DFT results

Experimentally, ZrCu2Al (Fm-3m) has a = 6.215 Å (Cu2MnAl type).
Q: What does r2SCAN give for Heusler ZrCu2Al (space group Fm-3m)?
A: The unit cell dimension a is 6.203 Å, the mass per unit volume is 6.825 g cm⁻³ and the average nearest-neighbor distance is 2.686 Å.

Task: estimate the PBEsol result for tetragonal GaBP2 (space group P-4m2).
Answer: GH 83.76 GPa, polycrystalline Young's modulus (Hill) 202.9 GPa, C11 234.8 GPa, C12 34.29 GPa and C13 72.55 GPa

Task: estimate the PBEsol result for trigonal ordered Mg0.5Zn0.5O (space group P3m1) (+2% biaxial strain in the (0001) plane).
Answer: K0 118 GPa

Q: What does PBEsol give for NaCl-type strontium telluride (+1.2% biaxial strain in the (111) plane)?
A: The longitudinal sound speed in the polycrystalline material is 3.566 km/s, the shear sound speed (polycrystalline) is 2.087 km/s and the elastic-constant Debye temperature TD is 207.7 K.

When unstrained SiC (3C, F-43m) is measured, the smallest direct gap is 6.0 eV (298 K).
Task: estimate the PBE0 result for 3C-SiC (space group F-43m) (+2% uniaxial strain along [110], other dimensions held).
Answer: calculated minimum direct energy gap 6.277 eV

Q: What does r2SCAN give for tetragonal ordered Hf0.5Zr0.5C (space group P4/mmm)?
A: The ρλ figure of merit for c-axis transport is 29.95 10⁻¹⁶ Ω m².

Task: estimate the PBEsol result for rhombohedral TiMo2B6 (titanium molybdenum boride) (space group R-3m).
Answer: volume 8.5 Å³ per atom

Task: estimate the PBEsol result for AlInN2 (space group Cm).
Answer: K0 165 GPa

Q: What does PBE give for tetragonal Ti-Ag-Ni-Al compound TiAgNiAl (space group P4mm)?
A: The volume is 14.9 Å³ per atom.

Task: estimate the PBE result for cubic barium fluoride (space group Fm-3m) (+1.5% uniaxial strain along [110]).
Answer: me* 0.48 m0

Q: What does PBEsol give for tetragonal ordered In0.25Ga0.5Al0.25P (space group P-4m2) (remark: without LO-TO splitting)?
A: The highest Γ-point phonon frequency is 437 cm⁻¹.

Task: estimate the PBEsol result for tetragonal Ti-In compound TiIn2 (space group P4/mmm).
Answer: volume 23.8 Å³ per atom

Q: What does PBEsol give for trigonal Ti3CN2 (space group P-3m1)?
A: The volume is 9.5 Å³ per atom.

Task: estimate the PBEsol result for rhombohedral ordered AlP0.75As0.25 (space group R3m).
Answer: ΔHf -0.53 eV atom⁻¹

Experimentally, NbSiAs (P4/nmm) at ambient pressure has a volume of 16.04 Å³/atom (diffraction).
Task: estimate the PBEsol result for NbSiAs (space group P4/nmm) (at 4 GPa).
Answer: volume 15.5 Å³ per atom

Q: What does non-SCC DFTB (tight binding) give for cubic boron nitride (space group F-43m) (-1% biaxial strain in the (111) plane)?
A: The me* is 0.50 m0.

As measured, ZnSe (F-43m) has a band gap of 2.7 eV (p-type).
Task: estimate the GW (G0W0@PBE) result for zinc selenide.
Answer: calculated minimum direct energy gap 2.388 eV

Q: What does GFN1-xTB (tight binding) give for trigonal B8PN7 (space group P3m1)?
A: The mixing energy relative to BN and BP in the P63mc structure is 262.4 meV atom⁻¹.

Measurements on unstrained Au (Fm-3m) find an electron–phonon coupling constant of 0.13 (femtosecond pump-probe reflectivity).
Q: What does r2SCAN give for gold (+3% biaxial strain in the (110) plane)?
A: The electron-phonon coupling constant λ is 0.259 and the electronic MFP λe (T = 300 K) is 25.06 nm.

Experiment gives unstrained CdSe (P63mc) a volume of 28.05 Å³/atom (diffraction).
Q: What does MACE-MPA-0 (machine-learned potential) give for zinc-blende CdSe (space group F-43m) (-1.6% biaxial strain in the (001) plane)?
A: The volume is 30.0 Å³ per atom.

Experiment gives unstrained GaP (cubic, F-43m) a hole mass of 0.6 m_e.
Q: What does revPBE give for gallium phosphide (-1.2% biaxial strain in the (001) plane)?
A: The hole conductivity effective mass (directional harmonic mean) is 0.225 m0.

Experiment gives Ni3Ge (Pm-3m) a formation enthalpy of -117 kJ/mol.
Task: estimate the LDA result for L12 Ni3Ge.
Answer: ΔHf -0.35 eV atom⁻¹

Task: estimate the LDA result for epsilon-zirconium dihydride (space group I4/mmm).
Answer: DOS within ~0.2 eV of EF 0.195 states/eV per atom, average Fermi velocity 4.522 10⁵ m/s, ħω_p (directional average) 3.746 eV, ab-plane unscreened plasma frequency 3.678 eV, Drude plasma frequency for light polarized along c 3.878 eV and orientationally averaged ρλ figure of merit 19.15 10⁻¹⁶ Ω m²

Q: What does HSE06@PBE give for rhombohedral BAlN2 (space group R3m)?
A: The calculated minimum direct energy gap is 5.354 eV.